compound; symmetry; case; theory; volume [Å³ per atom]; experiment
W3VS5Se3; P3m1; -; PBE+D3(BJ); 18.1; -
L12 AuTi3; -; -; PW91; 16.9; volume = 17.83 Å³/atom (diffraction)
SrBiO2I; Cmcm; +1% biaxial strain in the (010) plane; r2SCAN+D4; 23.2; unstrained SrBiO2I (Cmcm): volume = 22.80 Å³/atom (diffraction)
SiGe; P3m1; -; GFN1-xTB (tight binding); 23.1; -